Computed values

r2SCAN+rVV10 gives Cs3Sb2Br9 (P-3m1) a G of 9 GPa and an E of 22 GPa. DFT (r2SCAN) gives Sc16IrZnGa6Al8 (Fm-3m, No. 225) a G of 39 GPa and an E of 102 GPa. r2SCAN+U predicts that TiTc2O6 (Pbcn, No. 60) has a G of 90 GPa and an E of 239 GPa. r2SCAN+rVV10 predicts that LaNdMn2As2Te2 (Pmm2, No. 25) has a G of 31 GPa and an E of 79 GPa. DFT (r2SCAN) predicts that BeSiN2 (Pmc21) has a G of 189 GPa and an E of 450 GPa. DFT (PBEsol) gives Mo(N3)3 (Pm-3m, No. 221) a G of 13 GPa and an E of 36 GPa. DFT (r2SCAN) predicts that Co3Pt2Cu3 (P4mm, No. 99) has a G of 72 GPa and an E of 191 GPa. r2SCAN+U gives Zn3Mn5O8 (I-43m, No. 217) a G of 31 GPa and an E of 85 GPa. DFT (r2SCAN) gives Ti2Si (I4/mcm, No. 140) a G of 109 GPa and an E of 263 GPa. r2SCAN+rVV10 gives Os2HfSn (Fm-3m) a G of 133 GPa and an E of 339 GPa. Experimentally, NbN (Fm-3m) has a shear modulus of 165 GPa (Voigt average of elastic constants measured by neutron scattering) and a Young's modulus of 400 GPa (sound velocity). DFT (r2SCAN) predicts that NbN (Fm-3m, No. 225) has a G of 134 GPa and an E of 353 GPa. r2SCAN+rVV10 predicts that SrAs3 (C2/m, No. 12) has a G of 27 GPa and an E of 68 GPa. In the lab, KTaO3 (Pm-3m) shows a shear modulus of 124 GPa and a Young's modulus of 316 GPa. DFT (r2SCAN) predicts that KTaO3 (Pm-3m, No. 221) has a G of 135 GPa and an E of 334 GPa. DFT (r2SCAN) predicts that Zr3Co3GeSi2 (P-62m, No. 189) has a G of 93 GPa and an E of 232 GPa. r2SCAN+U predicts that Tm4FeVO10 (P1, No. 1) has a G of 84 GPa and an E of 214 GPa. DFT (r2SCAN) gives ScTa2Mo2Co10Zn5 (I4/mmm) a G of 94 GPa and an E of 238 GPa. As measured, SiO2 (amorphous, fused silica) has a shear modulus of 31.2 GPa (listed as c44 of the isotropic solid). As measured, SiO2 (amorphous, vitreous) has a Young's modulus of 73 GPa (298 K). DFT (r2SCAN) predicts that SiO2 (C2/m, No. 12) has a G of 52 GPa and an E of 133 GPa. r2SCAN+U gives YCrO3 (R3c) a G of 87 GPa and an E of 222 GPa. DFT (r2SCAN) gives Ni2Cu (Immm) a G of 82 GPa and an E of 216 GPa. DFT (r2SCAN) gives Mg2Hf3Ta2N8H2 (Fmmm, No. 69) a G of 156.2 GPa and an E of 383 GPa. DFT (r2SCAN) gives Li4SrLa3V6O18 (P4/mmm, No. 123) a G of 100 GPa and an E of 254 GPa. Experiment gives MoB (I41/amd) a Young's modulus of 345 GPa (α, 298 K). DFT (r2SCAN) predicts that MoB (I41/amd) has a G of 218 GPa and an E of 534 GPa. r2SCAN+rVV10 gives fluorite-type BaCl2 a G of 13 GPa and an E of 36 GPa. DFT (r2SCAN) predicts that PON (P1, No. 1) has a G of 27 GPa and an E of 71 GPa.